Computed values

Nb (Im-3m) / r²SCAN / K_0: 176 GPa [expt.: bulk modulus = 170.3 GPa (bcc)]
mercury telluride (HgTe) (#63) / r2SCAN+D4 / theoretical density: 9.45 g/cm^3 / decomposition energy ΔE_d (compound minus competing phases): 176 meV per atom / DOS at the Fermi level: 0.37 per eV per atom [expt.: HgTe (F-43m): density = 8.17 g/cm³]
Fe3KO6 (#12) / r2SCAN+rVV10 / largest atom-resolved magnetic moment: 3.75 μB / μ_0M: 0.00 T / energy gain of the FM state over the most stable alternative spin configuration: -182 meV per magnetic atom
gallium tantalate (GaTaO4) (#12) / DD-r2SCANH with spin-orbit coupling / excess of the smallest direct bandgap over the fundamental bandgap at the DD-r2SCANH level: 0.28 eV
CsInSc2Se4 (#166) / r2SCAN+rVV10 / cell volume per atom: 26.8 Å³ per atom
NaCdSb (Pnma) / r2SCAN+rVV10 / K_0: 38 GPa
Au2F8Sr (#87) / r²SCAN / total magnetic moment per atom: 0.00 μB/atom
BaLa2O4 (#166) / r2SCAN+rVV10 / total magnetic moment per atom: 0.00 μB/atom
BaP2PdZn (#119) / r²SCAN / K_0: 67 GPa
Cs2NiO4Tl (#36), pH: 7 / a Pourbaix diagram (r2SCAN+U, with tabulated energies of ions and oxides) / ΔG_pbx (pH 7, 1.23 V): 0.51 eV/atom / fraction of atoms, not counting oxygen and hydrogen, that pass into solution or the gas phase at pH 7 and a potential of 1.23 V: 75 % / volume of oxygen-bearing solid decomposition products relative to the original volume at 1.23 V and pH 7: 0.2
KMgP (P4/nmm) / r²SCAN / ε_elec from r2SCAN: 5.34
ClLu3O4 (#63) / PBE / heat of formation: -3.29 eV/atom
Ca2Fe3O8 (#5) / r2SCAN+U / total magnetic moment per atom: 0.00 μB/atom
Li3PaO4 (I4/mmm) / r²SCAN / theoretical density: 6.15 g/cm^3 / atomization energy per atom: 5.71 eV/atom
YbMnZnSb2 (P3m1) / r²SCAN / largest atom-resolved magnetic moment: 4.18 μB / μ_0M: 0.00 T / magnitude of the spin polarisation of the Fermi-level density of states: 0.0 % / energy gain of the FM state over the most stable alternative spin configuration: -90.1 meV per magnetic atom
CsMnVO4 (I-4) / r2SCAN+U / theoretical density: 3.35 g/cm^3
I2SV2 (#139) / r2SCAN+rVV10 / heat of formation: -0.74 eV/atom
Cr5RbSe4Te4 (#12), transition: Curie / PBE force theorem, Monte Carlo / magnetic ordering temperature T_C (force theorem): 184 K
tetragonal lanthanum fluoride selenide / PBE / total magnetic moment per atom: 0.00 μB/atom
boron nitride (BN) (#216) / r2SCANh / computed energy gap: 5.76 eV [expt.: band gap = 6.4 eV (cubic)]
Mo2NZn (#164) / r²SCAN / heat of formation: -0.22 eV/atom
In2NiTi (#63) / r²SCAN / cell volume per atom: 17.9 Å³ per atom
BrH2O2Sc (#194) / r2SCAN+rVV10 / total magnetic moment per atom: 0.00 μB/atom
scheelite-type BiF4Li / r²SCAN / heat of formation: -2.80 eV/atom
C4Hf5S (#194) / PBE / heat of formation: -1.06 eV/atom
KTlAl2O4 (R-3) / r²SCAN / theoretical density: 5.15 g/cm^3 / atomization energy per atom: 5.25 eV/atom
C4K2Mg (#122) / DD-r2SCANH / excess of the smallest direct bandgap over the fundamental bandgap at the DD-r2SCANH level: 0.08 eV
AuCdF7 (#2) / r²SCAN / cell volume per atom: 12.9 Å³ per atom
GaVF3 (R3m) / r2SCAN+U / theoretical density: 4.10 g/cm^3 / decomposition energy ΔE_d (compound minus competing phases): 180 meV per atom
C2Cl3O2Pt2 (#2) / r2SCAN+D4 / total magnetic moment per atom: 0.00 μB/atom
InMgPTe (#9) / HSEsol / cell volume per atom: 28.8 Å³ per atom
NaLiPbO3 (C2/c) / HSE06 / computed minimum direct band gap: 1.97 eV